Experiment gives V5B2Si (I4/mcm) a = 5.81, c = 10.79 Å (T2, X-ray powder diffraction). At the DFT-PBEsol level, V5B2Si T2 phase shows a unit-cell parameter a of 5.740 Å, a lattice parameter c of 10.68 Å, a ρ_calc of 5.745 g/cm3, an average nearest-neighbor distance of 2.172 Å and an average distance d_avg from Si to the 10 nearest atoms of 2.494 Å. At the DFT-PBEsol level, a neutral Se vacancy in a sheet of GeAsSe (24-atom cell) (remark: doubtful) shows an ionization potential of 5.6 eV. According to DFT-PBE, the (11-20) surface of TaNbN2 in P-6m2 (5.9 Å film) (remark: doubtful: it includes the strain energy of another functional's geometry) has a surface energy σ of 2.9 J/m^2. At the DFT-PBEsol level, the (11-20) face of MoSiC2 in R3m, no. 160 (film thickness 9.3 Å) shows a density of states within about 0.2 eV of the Fermi energy of 0.458 states/eV per atom. At the DFT-PBE level, EuTe in I4/mmm (under -2% of biaxial strain in the (001) plane) (remark: doubtful) shows a density of states within about 0.4 eV of the Fermi energy of 0.866 states/eV per atom and a spin polarization around the Fermi energy of 82.01 %. According to DFT (LDA), the (0001) face of RuCo2 in P-3m1, no. 164 (film thickness 12.2 Å) (remark: not the ground state) has a computed energy band gap of 0.0 eV. At the PW91 level, HfTa2NbC4 in P-1, no. 2 shows a density of states within about 0.4 eV of the Fermi energy of 0.312 states/eV per atom. According to DFT (LDA), the (10-10) face of Zr2CN in R-3m, no. 166 (film thickness 5.7 Å) has a work function of 4.1 eV. According to PBE+D3(BJ), a nanosheet of Sb2SSeI2 in Pmc21, no. 26 (1-layer-thick film) has a cleaving energy of 0.5 J/m^2. At the DFT-PBEsol level, the (010) face of InGaAlP3 in Imm2, no. 44 (film thickness 7.9 Å) shows a computed minimum vertical band gap of 1.505 eV. At the DFT-PBEsol level, the (110) surface of chalcopyrite BeSnAs2 in I-42d (15.8 Å film) shows a computed minimum vertical band gap of 0.688 eV. According to AM05, a substitutional silver impurity at the copper site in SnCuPF in P4/mmm, no. 123 (12.5% Ag substitution) has a density of states within about 0.4 eV of the Fermi energy of 0.152 states/eV per atom. At the DFT-r2SCAN level, a substitutional lead impurity at the antimony site (next to 4 Bi, 2 Sb and 6 Yb) in YbBiSb in Amm2, no. 38 (site fraction 1/12) (remark: doubtful: it includes the strain energy of another functional's geometry) shows a substitutional energy of 0.3 eV. According to DFT-PBEsol, the (100) surface of SrSbBr in Fdd2 (3.7 Å film) (remark: doubtful: the cells may differ in a second way, such as a distortion that only some of them made, so their differences needn't come from the stated change) has an ionization potential of 4.5 eV. In the lab, CdSe (P63mc) shows a volume of 28.05 Å³/atom (diffraction). According to PET-OMAD-S (machine-learned potential), hexagonal CdSe has a mean atomic volume of 28 Å³/atom. At the DFT-HSE06 level, the (11-20) face of Al2NP in R3m, no. 160 (film thickness 3.4 Å) shows an ionization potential of 6.5 eV. At the DFT (LDA) level, CuAu-ordered Ga2SbAs in P-4m2, no. 115 shows a mean atomic volume of 25 Å³/atom. At the DFT-PBE level, the (111) face of CaF2-type PtAl2 (film thickness 3.4 Å) (remark: doubtful: it includes the strain energy of another functional's geometry) shows a surface energy σ of 1.1 J/m^2. At the PET-OMat-S+D3(BJ) (machine-learned potential) level, BiSb3Se2Te4 in R3m, no. 160 shows a Voigt–Reuss–Hill shear modulus of 17.54 GPa, an E_VRH of 45.06 GPa, an elastic constant C11 of 65.88 GPa, an elastic constant C12 of 22.03 GPa, an elastic constant C13 of 25.13 GPa and an elastic constant C33 of 43.02 GPa. According to r²SCAN+D3(BJ)-ATM, a nanosheet of Sn4Se5S3 in Cm, no. 8 (3 monolayers) (remark: doubtful) has a reciprocal of the direction-averaged inverse hole effective mass of 0.428 mₑ. According to PBE+D3(BJ), Sn3S5Se in P3m1, no. 156 has a unit-cell parameter a of 3.695 Å and a lattice parameter c of 17.63 Å. According to DFT-PBE, the (100) face of Li2Mg in Cmcm, no. 63 (film thickness 4.9 Å) has a work function of 2.8 eV. At the PBEsol+D3(BJ) level, a nanosheet of Ge2CO2 in I-4m2, no. 119 (5 monolayers) shows an electron band mass of 0.28 mₑ. According to PBE+D3(BJ), a neutral gallium vacancy (site 3 of 3) in Ga3AlO6 in R3, no. 146 (40-atom supercell, referenced to the pure elements) (remark: doubtful: it includes the strain energy of another functional's geometry) has a formation energy E_f of 9.7 eV.